Simulation summary

DFT (r2SCAN) gives Pb4Cd2Se5Te (P-3m1) ((0001) plane strained biaxially by +1.5%, remaining dimensions unchanged) a strain energy of 4.663 meV per atom and an average in-plane stress (tensile positive) of 1.718 GPa. DFT (PBEsol) gives V3MoN4 (P-6m2) a resistivity ρ at 300 K of 9.5 uOhm cm. DFT (r2SCAN) predicts that Ag3SbS2Te2 (C2) has an average distance between Te and its 4 nearest neighbours of 2.794 Å. HSEsol predicts that IrPt (Pmma) (on the lattice of CoPt) has a calculated VBM–CBM gap of 0.00 eV. DFT (PBEsol) gives Hf2ZrGa3Al6 (Fmmm) ((001) plane strained biaxially by +1.6%) a volume of 17.5 Å³/atom. optB88-vdW predicts that Fe2CoIr6 (P-31m) has a volume of 13.7 Å³/atom. DFT (LDA) gives Sc6Ir3Cu2Ag (Immm) (remark: doubtful: it includes the strain energy of another functional's geometry) a formation energy per atom of -0.69 eV atom⁻¹. PET-OMAD-S (machine-learned potential) gives Ga4AlN5 (I-4) an incompressibility of 183 GPa. optB88-vdW predicts that Ba2CuO3 (Immm) (remark: without LO-TO splitting) has a highest optical phonon frequency at Γ of 427 cm-1. hybrid DFT (HSE06) predicts that RbK2ReO4 (I-4) has a calculated VBM–CBM gap of 3.42 eV. DFT (PBEsol) predicts that Ir3Ga2B (Pmm2) has an incompressibility of 254 GPa. SevenNet-l3i5 (machine-learned potential) gives Mg4Pd2GaAl (P-6m2) (remark: without LO-TO splitting) a highest optical phonon frequency at Γ of 285 cm-1. hybrid DFT (HSE06) predicts that Au2AgIn2Sn (P-4m2) has a formation energy per atom of -0.15 eV atom⁻¹. Experiment gives BaS2 (C2/c) a highest zone-centre phonon of 474 cm⁻¹ (nanostructure, Raman). hybrid DFT (HSE06) predicts that BaS2 (Immm) ((010) plane strained biaxially by +3.6%, remaining dimensions unchanged) (remark: without LO-TO splitting) has a highest optical phonon frequency at Γ of 499 cm-1. DFT (r2SCAN) gives Mo3Rh (Immm) a volume of 15.2 Å³/atom. DFT (PBEsol) predicts that stannite-type Cu2CdSiTe4 has a volume of 27.3 Å³/atom.